[SevenNet-0 (machine-learned potential)] Hf₂SrPbO₆ in P4/mmm: volume = 14.3 Å³ per atom
[PBE] CoFeVGe in F4̄3m: volume = 11.9 Å³ per atom
[PBEsol] FeNiSi2 in Pmn21: volume = 11.6 Å³ per atom
[EAM (force field)] CuAg₂Ni₃ in P3m1: volume = 13.6 Å³ per atom
[PBE+D3(BJ)] ReTiS₂Se₂ in P6̄m2: volume = 18.5 Å³ per atom
[CHGNet 0.3.0 (machine-learned potential)] BaCrSb2 in I4/mmm (remark: doubtful: it relaxed to a cell whose proportions differ from the given one's by over 8%): volume = 30.4 Å³ per atom
[SCAN] cubic GeTe in Fm3̄m: volume = 25.9 Å³ per atom [experiment: volume = 27.27 Å³/atom (diffraction)]
[Stillinger-Weber (force field)] 4H-ZnS in P63mc, -2.25% biaxial strain in the (0001) plane: volume = 19.4 Å³ per atom [experiment: unstrained ZnS (4-layer polytype, P63mc): volume = 19.81 Å³/atom (diffraction)]
[PBE+D3(BJ)] ordered In₀.₅Al₀.₅Sb in F4̄3m: volume = 32.3 Å³ per atom
[PBE] ordered Sn₀.₅Ge₀.₅ in F4̄3m: volume = 30.5 Å³ per atom
[GFN1-xTB (tight binding)] ordered InP₀.₅As₀.₂₅Sb₀.₂₅ in R3m: volume = 28.6 Å³ per atom
[PET-MAD-S 1.6+D3(BJ) (machine-learned potential)] GaAl2N3 in P3m1, -2% biaxial strain in the (0001) plane: volume = 10.3 Å³ per atom
[LDA] InAlBN3 in P3m1: volume = 10.3 Å³ per atom
[GFN1-xTB (tight binding)] ordered W₀.₅Mo₀.₅S₁.₅Se₀.₅ in Pm: volume = 17.8 Å³ per atom
[LDA] SbAlSe₂Te in R3m: volume = 24.6 Å³ per atom
[PBE] WHf₂SiO₈ in I4̄m2: volume = 12.1 Å³ per atom
[r2SCAN] ordered K₀.₅Li₀.₅NbO₃ in R3m, +0.8% biaxial strain in the (0001) plane: volume = 15.8 Å³ per atom
[PBEsol] AlGaNSb in P3m1: volume = 18.0 Å³ per atom
[SevenNet-l3i5 (machine-learned potential)] AlMgCuAs₂ in Pmmm: volume = 22.4 Å³ per atom
[MACE-MPA-0 (machine-learned potential)] ordered Ta₀.₅Nb₀.₅N in Imm2: volume = 10.9 Å³ per atom
[MACE-MPA-0 (machine-learned potential)] ordered Ba₀.₅Sr₀.₅RuO₃ in Amm2, +1.2% biaxial strain in the (001) plane: volume = 13.4 Å³ per atom
[PET-OMat-S (machine-learned potential)] ordered Na₀.₇₅Li₀.₂₅S in P3m1, -1% biaxial strain in the (0001) plane: volume = 20.9 Å³ per atom
[PBEsol] hexagonal Na₃Sb: volume = 29.0 Å³ per atom [experiment: volume = 29.48 Å³/atom (diffraction)]
[LDA] HfC in P6₃mc: volume = 13.9 Å³ per atom
[SevenNet-0+D3(BJ) (machine-learned potential)] ordered Hf₀.₅Zr₀.₅Se₂ in Pmmn: volume = 23.0 Å³ per atom
[MACE-MPA-0 (machine-learned potential)] Sr2SnS4 in Ama2, -2.4% biaxial strain in the (010) plane: volume = 26.8 Å³ per atom [experiment: unstrained Sr2SnS4 (Ama2): volume = 26.61 Å³/atom (diffraction)]
[PBE] Al₃Ni₂Dy in P6/mmm: volume = 15.9 Å³ per atom
[PBEsol] PbNbSr₂O₆ in P4/mmm: volume = 14.6 Å³ per atom
[rSCAN] B2 KBr: volume = 31.0 Å³ per atom [experiment: KBr (Fm-3m): volume = 35.94 Å³/atom (diffraction)]
[r2SCAN] YAu2 in I4/mmm: volume = 20.9 Å³ per atom
[optB88-vdW] B1 TaC: volume = 11.2 Å³ per atom [experiment: volume = 11.04 Å³/atom (diffraction)]
[GFN1-xTB (tight binding)] NiCoSi₄ in R3̄m, +1% biaxial strain in the (10-10) plane: volume = 14.3 Å³ per atom